TaAg (space group No. 123); GGA-PBEsol; e-ph resistivity at 300 K (I ∥ ab): 13.16 μΩ-cm; ρ$_{ph}$(300 K) along c: 30.18 μΩ-cm; λ$_{e}$-ph: 0.784; conduction-electron mean free path at 300 K: 4.456 nm
Hg$_{4}$SSe$_{2}$Te (space group No. 65); SevenNet-l3i5 (machine-learned potential); min. optical phonon freq. at Γ (imag. as negative): -90.25 cm-1
AuCd$_{2}$AlS$_{4}$ (space group No. 121); AM05; harmonic mean of the directional hole effective masses: 0.490 m_0
Ta$_{2}$HfMoP$_{4}$ (space group No. 25); MACE-MPA-0 (machine-learned potential) (remark: without LO-TO splitting); highest phonon wavenumber at q = 0 (without LO–TO splitting): 261 cm-1
NbCu (space group No. 63), lattice fixed to that of NbIr; mTASK; density of states within about 0.2 eV of the Fermi energy: 0.824 states/eV per atom; Fermi velocity averaged over the Fermi surface: 3.234 10⁵ m/s
CoB (space group P-6m2); LDA; mean atomic volume: 7.9 Å^3/atom; vs measured: CoB (Pnma): volume = 7.86 Å³/atom (diffraction)
YAuSe2 (space group R-3m), on the lattice of YAuS2; evGW0@r2SCAN; calculated bandgap: 2.43 eV
MgZn$_{3}$Se$_{4}$ (space group No. 215); TASK; electron band mass: 0.19 m_0
Ga4AlP2Sb3 (space group R3m); r²SCAN; theoretical density: 4.809 g/cc; mean NN distance: 2.479 Å; lattice parameter a: 4.148 Å; length of lattice vector c: 50.97 Å; mean distance d$_{avg}$ of the 4 nearest atoms from the Sb site: 2.604 Å
Cs$_{4}$Mg$_{2}$SnSi (space group No. 38); SCAN; calculated bandgap: 0.49 eV
TlGaF$_{6}$ (space group No. 148); r²SCAN; lattice parameter a: 5.109 Å; length of lattice vector c: 14.14 Å; theoretical density: 6.047 g/cc; mean NN distance: 1.926 Å; average distance from F to the nearest atom: 1.891 Å
LiHgBr$_{3}$ (space group No. 12), +1% (001) biaxial strain, out-of-plane dimension fixed; r2SCAN+D3(BJ); ΔE vs. the undeformed cell: 0.588 meV per atom; mean in-plane stress (negative in compression): 0.321 GPa
Cu$_{2}$CdSiSTe$_{2}$Se (space group No. 8); optB86b-vdW (remark: doubtful: it includes the strain energy of another functional's geometry); ΔH$_{f}$: -0.26 eV atom⁻¹
AgCu$_{2}$I$_{4}$ (space group No. 111); PET-MAD-S 1.6 (machine-learned potential); isotropic shear modulus μ (Hill approximation): 8.12 GPa; aggregate Young's modulus Y (VRH): 21.71 GPa; C11: 30.51 GPa; C12: 20.91 GPa; C13: 18.27 GPa; C33: 25.98 GPa
Y$_{2}$NiCuC (space group No. 123); HSE; B$_{0}$: 106 GPa
Sr$_{2}$Co$_{2}$GaGe (space group No. 99); HSE (remark: doubtful: a missing or small moment may come from starting with too little spin, or none); min. optical phonon freq. at Γ (imag. as negative): 83.76 cm-1
HgZnCd$_{2}$Te$_{4}$ (space group No. 25); Stillinger-Weber (force field); B$_{0}$: 45 GPa
WZrS$_{2}$Se$_{2}$ (space group No. 156), +1.6% (0001) biaxial strain; rVV10; mean atomic volume: 22.6 Å^3/atom
PdAl$_{2}$ (space group No. 225), +2.4% (001) biaxial strain; GGA-PBEsol; density of states within about 0.2 eV of the Fermi energy: 0.389 states/eV per atom; Fermi velocity averaged over the Fermi surface: 10.39 10⁵ m/s; ΔE vs. the undeformed cell: 8.924 meV per atom; mean in-plane stress (negative in compression): 3.390 GPa
Bi2Te3-type In$_{2}$Te$_{3}$, under uniaxial strain of -1.2% in the [0001] direction; LDA+SOC; density of states within about 0.2 eV of the Fermi energy: 0.319 states/eV per atom
LuY$_{2}$Cu (space group No. 123); TM; mean atomic volume: 25.3 Å^3/atom
Y$_{2}$C$_{3}$N$_{6}$ (space group No. 12), -4.5% (001) biaxial strain, out-of-plane dimension fixed; PET-OMAD-S (machine-learned potential); min. optical phonon freq. at Γ (imag. as negative): 113.4 cm-1
ZrVAu (space group No. 129), at p = 2.5 GPa; SG4; density of states within about 0.2 eV of the Fermi energy: 1.036 states/eV per atom
FePt$_{2}$Cu (space group No. 123); SOGGA; mean atomic volume: 13.2 Å^3/atom